Computed values

PET-OMat-S (machine-learned potential) run on TaWMoC₂ (R3m) finished: energy of formation = -0.16 eV/atom
r²SCAN run on WHfSi (I4mm) finished: energy of formation = -0.21 eV/atom
r²SCAN run on half-Heusler TaFeSb finished: energy of formation = -0.20 eV/atom
r²SCAN run on TiRu₂Al (P4/mmm) finished: energy of formation = -0.84 eV/atom
r²SCAN run on TaTiC₂ (P6̄m2) finished: energy of formation = -0.77 eV/atom
LDA run on BeO (P42/mnm) finished: energy of formation = -3.02 eV/atom; vs measured: BeO (P63mc): formation enthalpy = -609.4 kJ/mol (298 K, Kubaschewski thermochemical tables)
PBEsol run on defect chalcopyrite zinc gallium selenide finished: energy of formation = -0.62 eV/atom
PW91 run on RhPtCuAl₃ (P4mm) (remark: doubtful: it includes the strain energy of another functional's geometry) finished: energy of formation = -0.74 eV/atom
optB88-vdW run on AuCu3-type LaPd₃ finished: energy of formation = -0.81 eV/atom
PBEsol run on NaCaAs (P4/nmm) finished: energy of formation = -0.74 eV/atom
PBE run on Ti₂CuAg (P4/mmm) finished: energy of formation = 0.01 eV/atom
PBE run on TaW₃ (P4/mmm) (remark: doubtful: it includes the strain energy of another functional's geometry) finished: energy of formation = -0.08 eV/atom
LDA run on GeSnSSe (R3m) finished: energy of formation = -0.35 eV/atom
PBEsol run on BeHgS₂ (R3m) finished: energy of formation = -0.50 eV/atom
PBEsol run on titanium diselenide (TiSe₂) (I4₁/amd) finished: energy of formation = -0.94 eV/atom
PBEsol run on CoNiGe₂ (P4/mmm) finished: energy of formation = -0.10 eV/atom
PET-OMat-S (machine-learned potential) run on Al3NP2 (Imm2) finished: energy of formation = -0.74 eV/atom
PBE run on ordered Ga₀.₇₅Al₀.₂₅P (P4̄m2) finished: energy of formation = -0.48 eV/atom
LDA run on Ru4Al3Si (Im-3m) finished: energy of formation = -0.67 eV/atom
LDA run on NiRu2Al3 (P-3m1) finished: energy of formation = -0.71 eV/atom
PBEsol run on zircon-type LuVO4 (I41/amd) finished: energy of formation = -3.07 eV/atom
r²SCAN run on PbZnS₂ (P4̄m2) finished: energy of formation = -0.60 eV/atom
r²SCAN run on KTcS₄ (I4₁/a) finished: energy of formation = -0.59 eV/atom
PBEsol run on Hf₂TaNbC₄ (P4/mmm) finished: energy of formation = -0.84 eV/atom
PBEsol run on Ta3AlC (Pm-3m) finished: energy of formation = -0.14 eV/atom
PW91 run on CdZnSSe (R3m) finished: energy of formation = -0.71 eV/atom
PBE run on lead sulfide (PbS) (P4₂/mmc) (remark: doubtful: it includes the strain energy of another functional's geometry) finished: energy of formation = -0.16 eV/atom; vs measured: PbS (Fm-3m): formation enthalpy = -98 kJ/mol, or -0.508 eV/atom (298 K)
PBEsol run on WMoGe (P3m1) finished: energy of formation = 0.27 eV/atom
PBEsol run on ordered LiI₀.₂₅Br₀.₇₅ (Pm3̄m) finished: energy of formation = -1.58 eV/atom
LDA run on PtCu (P6₃/mmc) (remark: doubtful: it includes the strain energy of another functional's geometry) finished: energy of formation = 0.39 eV/atom
PBEsol run on NbWMo₂ (Fm3̄m) finished: energy of formation = -0.11 eV/atom
LDA run on Li₂AuSn (F4̄3m) finished: energy of formation = -0.60 eV/atom